DFT results

Measurements on unstrained ScPb2TaO6 (Fm-3m) find a highest zone-centre phonon of 830 cm⁻¹ (Raman scattering). PBEsol predicts that ScPb2TaO6 (space group Pmm2) (+0.5% biaxial strain in the (001) plane) (remark: without LO-TO splitting) has a highest zone-center phonon of 735 cm⁻¹. rVV10 gives Sc2Ge2S5 (space group #164) a bulk modulus of 46 GPa. PBE predicts that WO2F (space group #123) has a density of states within about 0.2 eV of the Fermi level of 0.309 states/eV per atom and a mean Fermi velocity of 6.492 10⁵ m/s. r2SCAN predicts that ZrTiV2O8 (zirconium titanium vanadium oxide) (space group #21) (-1.5% axial strain along [100] at fixed cross-section) has a magnetic moment of 0.17 μB per atom. PET-MAD-S 1.6 (machine-learned potential) predicts that InAlNSb (space group #8) ((010) plane strained biaxially by -2%) has a volume of 19.5 Å³ per atom. PBE gives AlGaZnO4 (aluminum gallium zinc oxide) (space group #160) (remark: without LO-TO splitting) a highest zone-center phonon of 696 cm⁻¹. PBE predicts that Y2LuScO6 (space group P3m1) (+0.75% biaxial strain in the (0001) plane) has a lattice constant a of 3.611 Å, a lattice constant c of 11.48 Å, a density of 6.324 g/cm³, a mean distance to the nearest neighbour of 2.224 Å, a shortest distance from Y to its first shell of neighbours of 2.167 Å and a longest distance from Y to its first shell of neighbours of 2.599 Å. MACE-MPA-0+D3(BJ) (machine-learned potential) gives Na4SnO3 (space group Cc) (-1.6% biaxial strain in the (100) plane) a volume of 16.0 Å³ per atom. PET-OMAD-S (machine-learned potential) predicts that a two-dimensional (2D) nanosheet of MgSnS2 (magnesium tin sulfide) (uniaxially strained by +4% along a shortest lattice vector) has an energy relative to the unstrained cell of 4.016 meV/atom and a uniaxial stress, positive in tension of 0.943 N/m. As measured, MgGeO3 (R-3) has a bulk modulus of 195 GPa (ilmenite, powder, isothermal, diamond anvil cell XRD). PET-OMat-S (machine-learned potential) gives ilmenite-type MgGeO3 (space group #148) a bulk modulus of 163 GPa. Stillinger-Weber (force field) gives CdZnS2 (space group P-4m2) an elastic constant C44 of 31.94 GPa, a Poisson's ratio (Hill average) of 0.303, a longitudinal speed of sound in a polycrystal of 5.104 km/s, a transverse speed of sound in a polycrystal of 2.714 km/s and an elastic Debye temperature of 321.5 K. PBEsol gives Y2AlVO7 (yttrium aluminum vanadium oxide) (space group #8) a volume of 13.9 Å³ per atom. PBE predicts that KCrAs2S7 (space group #5) ((001) plane strained biaxially by +2.4%) has a largest spin moment on one atom of 2.549 μB. LDA gives Cu2InAlO4 (space group Imm2) (remark: doubtful: it includes the strain energy of another functional's geometry) a formation energy of -1.75 eV per atom. r2SCAN predicts that CsRbPdBr5F (space group #44) has an electron effective mass of 0.71 electron masses. PBE predicts that intermetallic Ni2RhCo (space group #225) has a density of states within about 0.2 eV of the Fermi level of 1.667 states/eV per atom, a mean Fermi velocity of 1.837 10⁵ m/s, a spin polarisation near the Fermi level of -57.74 % and a largest spin moment on one atom of 1.885 μB.